DFT results

| Formula | Space group | System | Functional | Result | experimental value |
|---|---|---|---|---|---|
| MgHg3Se2Te2 | Cmm2, orthorhombic | - | r2SCAN meta-GGA | lattice constant a 8.974 Å; lattice constant b 8.983 Å; lattice constant c 6.309 Å; density 6.786 g/cm³; mean distance to the nearest neighbour 2.685 Å | - |
| Sc3Zr3MnSb2 | P-62m | at 1 GPa | DFT (PBEsol) | lattice constant a 7.685 Å; lattice constant c 3.672 Å; density 6.251 g/cm³; mean distance to the nearest neighbour 2.813 Å; shortest distance from Mn to its first shell of neighbours 2.591 Å; longest distance from Mn to its first shell of neighbours 2.591 Å | - |
| NaTaI6 | C2/m, monoclinic | -1% biaxial strain in the (010) plane | HSE06+D3 | lattice constant a 7.507 Å; lattice constant b 12.50 Å; lattice constant c 7.256 Å; density 4.994 g/cm³; mean distance to the nearest neighbour 2.781 Å; shortest distance from Na to its first shell of neighbours 3.091 Å | - |
| Pb3SnMgTe5 | R3m, rhombohedral | -2% uniaxial strain along [11-20] | r2SCAN meta-GGA | lattice constant a 4.518 Å; lattice constant c 55.97 Å; density 7.162 g/cm³; mean distance to the nearest neighbour 3.130 Å; shortest distance from Mg to its first shell of neighbours 2.989 Å; longest distance from Mg to its first shell of neighbours 3.229 Å | - |
| Ce2CuRuSi2 | P-4m2 | +0.75% biaxial strain in the (001) plane | DFT (PBEsol) | lattice constant a 4.087 Å; lattice constant c 6.691 Å; density 7.444 g/cm³; mean distance to the nearest neighbour 2.639 Å; shortest distance from Si to its first shell of neighbours 2.441 Å; longest distance from Si to its first shell of neighbours 2.441 Å | - |
| Ga3N2P | R3, rhombohedral | - | r2SCAN meta-GGA | lattice constant a 5.908 Å; lattice constant c 16.79 Å; density 5.266 g/cm³; mean distance to the nearest neighbour 2.029 Å | - |
| Y2ScAlN4 | I-4m2, tetragonal | - | r2SCAN meta-GGA | lattice constant a 4.710 Å; lattice constant c 9.014 Å; density 5.078 g/cm³; mean distance to the nearest neighbour 2.169 Å | - |
| Ag2Al | Cmmm, orthorhombic | +1% uniaxial strain along [010] | r2SCAN meta-GGA | lattice constant a 4.216 Å; lattice constant b 12.60 Å; lattice constant c 3.720 Å; density 8.156 g/cm³; mean distance to the nearest neighbour 2.776 Å; shortest distance from Al to its first shell of neighbours 2.763 Å | unstrained Ag2Al (Mg type (hP2), P63/mmc): density 8.12 g/cm³ |
| ZnTa2O6 | C2 | +1.2% biaxial strain in the (001) plane | r2SCAN meta-GGA | lattice constant a 10.07 Å; lattice constant b 3.896 Å; lattice constant c 6.267 Å; density 7.648 g/cm³; mean distance to the nearest neighbour 1.888 Å; shortest distance from O to its first shell of neighbours 1.802 Å | - |
| Rb2PuO2Cl4 | C2/m, monoclinic | +2.4% biaxial strain in the (001) plane | DFT (PBEsol) | lattice constant a 11.68 Å; lattice constant b 7.615 Å; lattice constant c 5.480 Å; density 4.030 g/cm³; mean distance to the nearest neighbour 2.507 Å; shortest distance from Pu to its first shell of neighbours 1.747 Å | Rb2PuO2Cl4 (C2/m): a = 11.383, b = 7.534, c = 5.503 Å (100 K, X-ray diffraction, on the paper's own axes) |
| GeSi10C5 | P3m1, trigonal | - | r2SCAN meta-GGA | lattice constant a 3.416 Å; lattice constant c 23.02 Å; density 2.951 g/cm³; mean distance to the nearest neighbour 1.994 Å; shortest distance from Ge to its first shell of neighbours 2.082 Å; longest distance from Ge to its first shell of neighbours 2.082 Å | - |
| RuCo6Ni2 | Immm, orthorhombic | - | r2SCAN meta-GGA | lattice constant a 2.485 Å; lattice constant c 10.67 Å | - |
| Ta2CrMn3 | R-3m, rhombohedral | spins 120° order | DFT (PBEsol) | lattice constant a 4.825 Å; lattice constant c 11.48 Å; density 12.46 g/cm³; mean distance to the nearest neighbour 2.499 Å | - |
| PdSn3 | Cmce, orthorhombic | +2% biaxial strain in the (100) plane | r2SCAN meta-GGA | lattice constant a 17.04 Å; lattice constant b 6.639 Å; lattice constant c 6.664 Å; density 8.149 g/cm³; mean distance to the nearest neighbour 2.844 Å; shortest distance from Pd to its first shell of neighbours 2.827 Å | PdSn3 (Cmce): a = 17.147, b = 6.458, c = 6.488 Å (diffraction, on the paper's own axes) |
| niobium gallium carbide MAX phase | - | -0.5% uniaxial strain along [0001] | r2SCAN meta-GGA | lattice constant a 3.143 Å; lattice constant c 13.48 Å; density 7.702 g/cm³; mean distance to the nearest neighbour 2.343 Å; shortest distance from Ga to its first shell of neighbours 2.816 Å; longest distance from Ga to its first shell of neighbours 3.143 Å | unstrained Nb2GaC (P63/mmc): a = 3.13, c = 13.56 Å, density 7.73 g/cm³ (theoretical density from lattice parameters) |
| Cs4CdZnPb2 | C2/m, monoclinic | - | r2SCAN meta-GGA | lattice constant a 8.590 Å; lattice constant b 12.17 Å; lattice constant c 7.163 Å; density 4.984 g/cm³; mean distance to the nearest neighbour 3.348 Å; β of the conventional cell 90.65 ° | - |
| AuSn4InSb4 | P2, monoclinic | - | DFT (PBEsol) | lattice constant a 6.585 Å; lattice constant b 6.531 Å; lattice constant c 6.637 Å; density 7.998 g/cm³; mean distance to the nearest neighbour 2.920 Å; β of the conventional cell 112.1 ° | - |
| Mn4CuPdNi2 | Cmmm | at 10 GPa | DFT (PBEsol) | lattice constant a 4.893 Å; lattice constant b 9.827 Å; lattice constant c 3.610 Å; density 9.701 g/cm³; mean distance to the nearest neighbour 2.378 Å; mean distance from the Cu site to its 12 nearest neighbours 2.495 Å | - |
| WAlO4 | Cmmm | -1.5% uniaxial strain along [010] | r2SCAN meta-GGA | lattice constant a 6.334 Å; lattice constant b 6.536 Å; lattice constant c 2.846 Å; density 7.746 g/cm³; mean distance to the nearest neighbour 1.882 Å; shortest distance from Al to its first shell of neighbours 1.862 Å | unstrained WAlO4 (C2/m): density 7.69 g/cm³ (single crystal) |
| GeSi8C | R3m, rhombohedral | -4.5% uniaxial strain along [11-20] | r2SCAN meta-GGA | lattice constant a 3.728 Å; lattice constant c 46.11 Å; density 2.866 g/cm³; mean distance to the nearest neighbour 2.191 Å; shortest distance from C to its first shell of neighbours 1.899 Å; longest distance from C to its first shell of neighbours 1.899 Å | - |
| TlLi2BiCl6 | R-3, rhombohedral | at 1 GPa | HSE06 hybrid DFT | lattice constant a 6.561 Å; lattice constant c 22.61 Å; density 3.783 g/cm³; mean distance to the nearest neighbour 2.596 Å; shortest distance from Tl to its first shell of neighbours 3.171 Å; longest distance from Tl to its first shell of neighbours 3.171 Å | - |
| Zr2TiPd2Ni2As4 | Pm, monoclinic | - | r2SCAN meta-GGA | lattice constant a 6.461 Å; lattice constant b 3.836 Å; lattice constant c 7.375 Å; density 7.815 g/cm³; mean distance to the nearest neighbour 2.480 Å; β of the conventional cell 90.77 ° | - |
| Pb6CdSnSe8 | P2/m, monoclinic | - | HSE06 hybrid DFT | lattice constant a 7.475 Å; lattice constant b 4.309 Å; lattice constant c 14.27 Å; density 7.729 g/cm³; mean distance to the nearest neighbour 2.991 Å; β of the conventional cell 100.1 ° | - |
| TiSiGe | Amm2, orthorhombic | -1.5% biaxial strain in the (010) plane | r2SCAN meta-GGA | lattice constant a 3.560 Å; lattice constant b 3.623 Å; lattice constant c 13.78 Å; density 5.553 g/cm³; mean distance to the nearest neighbour 2.530 Å; shortest distance from Ge to its first shell of neighbours 2.440 Å | - |